Calculated properties

Within PET-OMAD-S (machine-learned potential), indium yttrium aluminum nitride (InYAl2N4) (space group Pmm2) (remark: without LO-TO splitting) is found to have a highest optical phonon frequency at Γ of 716 cm⁻¹.
SiGe (space group Pmma) (-1.2% biaxial strain in the (100) plane) was studied in PBE (remark: without LO-TO splitting), where its highest optical phonon frequency at Γ equals 474 cm⁻¹. Experimentally, Si0.5Ge0.5 (diamond-type random alloy, Fd-3m) has a highest zone-centre phonon of 490 cm⁻¹ (film, 300 K, Raman scattering).
Within PBEsol, Na4TiP2O9 (space group Cmme) (+2% uniaxial strain along [001], other dimensions held) (remark: without LO-TO splitting) is found to have a highest optical phonon frequency at Γ of 1144 cm⁻¹.
PbCd2SSe2 (space group P-3m1) was studied in WC (remark: without LO-TO splitting), where its highest optical phonon frequency at Γ equals 219 cm⁻¹.
Within PBE, a sheet of BiTeI (+0.75% biaxial strain in its plane) (remark: without LO-TO splitting) is found to have a highest optical phonon frequency at Γ of 144 cm⁻¹.
Within LDA, BiAsSeTe2 (space group R3m) (remark: without LO-TO splitting) is found to have a highest optical phonon frequency at Γ of 193 cm⁻¹.
Within AM05, c-boron nitride (remark: without LO-TO splitting) is found to have a highest optical phonon frequency at Γ of 1081 cm⁻¹. In experiments on it, the highest zone-centre phonon is 1056 cm⁻¹ (zinc blende (cubic), Raman scattering).
nickel zinc germanide (NiZnGe2) (space group P-3m1) (on the lattice of NiZnSn2) was studied in PET-OMat-S (machine-learned potential) (remark: without LO-TO splitting), where its highest optical phonon frequency at Γ equals 202 cm⁻¹.
Within PET-OMAD-S (machine-learned potential), Cd2Zn3S4Se (space group R3m) (remark: without LO-TO splitting) is found to have a highest optical phonon frequency at Γ of 338 cm⁻¹.
Within PBE, YScInN3 (space group P3m1) (+1.2% shear strain between [11-20] and [0001]) (remark: without LO-TO splitting) is found to have a highest optical phonon frequency at Γ of 573 cm⁻¹.
Within PET-OMat-S (machine-learned potential), palladium cobalt silicide (PdCo3Si4) (space group Pm) (remark: without LO-TO splitting) is found to have a highest optical phonon frequency at Γ of 437 cm⁻¹.
Within PBE, cubic perovskite strontium hafnate (-0.8% uniaxial strain along [110]) (remark: without LO-TO splitting) is found to have a highest optical phonon frequency at Γ of 579 cm⁻¹.
A freestanding sheet of Ge2SSe (+2% biaxial strain in its plane) was studied in PBEsol (remark: without LO-TO splitting), where its highest optical phonon frequency at Γ equals 318 cm⁻¹.
RhCd2 intermetallic (space group P4/mmm) (-0.8% biaxial strain in the (001) plane) was studied in PBEsol (remark: without LO-TO splitting), where its highest optical phonon frequency at Γ equals 233 cm⁻¹.
Within LDA, CdZnSeTe (space group P3m1) (remark: without LO-TO splitting) is found to have a highest optical phonon frequency at Γ of 193 cm⁻¹.
Within PET-MAD-S 1.6 (machine-learned potential), BaZrS3 (space group P63/mmc) (remark: without LO-TO splitting) is found to have a highest optical phonon frequency at Γ of 374 cm⁻¹.